Simulation summary

Within r²SCAN, Ni3Ti-type TiPd₃(10-10) surface is found to have a surface energy per unit area of 1.93 J m⁻².
Within PBEsol ΔSCF, scaled to measurement, Gd3O(CO3)3(OH) in C2 (site: Gd6) is found to have a position of the lowest-energy 4f-5d absorption band of trivalent cerium of 3.56 eV and a photon energy of Ce(III) 5d-4f luminescence of 2.72 eV.
The (0001) surface of corundum-type Mg4Ta2O9 in P-3c1 was studied in band alignment in G0W0 (on r²SCAN's bands) (remark: about 1.7 eV more on a face of like energy), where its ionisation potential of the most stable crystal face from one-shot GW equals 7.18 eV and its EA (G0W0, most stable surface) equals 0.23 eV.
Within r²SCAN, a neutral nickel vacancy in NiPt₂ in Pnma (Ni-rich growth conditions) is found to have a formation energy of 1.14 eV.
Within r²SCAN, Ti₃AlB₃Sb(0001) surface in P-6m2 is found to have a surface energy per unit area of 0.04 J m⁻².
Within r²SCAN, K₂BeSiS₄ in P2/c is found to have a volume of 24.4 Å3/atom.
MnRhP in P-62m was studied in r²SCAN, where its magnetic moment equals 0.00 μB per atom. As measured, MnRhP (P-62m) has a saturation moment per atom of 1 μB (Fe2P type).
Within r²SCAN, Hf₃Au₄Sn₄(100) surface in I-42m is found to have a surface energy per unit area of 1.41 J m⁻².
Interstitial H in CaPo in Fm-3m was studied in the study of a defect (r²SCAN, against HSE06's band edges), where its defect formation energy at mid-gap under the most favorable growth conditions equals 1.98 eV.
vacancy-ordered double perovskite Cs₂TeCl₆ was studied in r²SCAN, where its energy gain upon hole self-trapping equals 0.59 eV and its separation between the STH level and the top of the valence band equals 1.38 eV.
NaYZn₂S₄(01-12) surface in P-3m1 was studied in r²SCAN+rVV10, where its surface energy per unit area equals 0.60 J m⁻².
Within r²SCAN+rVV10, Na5InTe3 in P21/c is found to have an E_f of -0.90 eV per atom.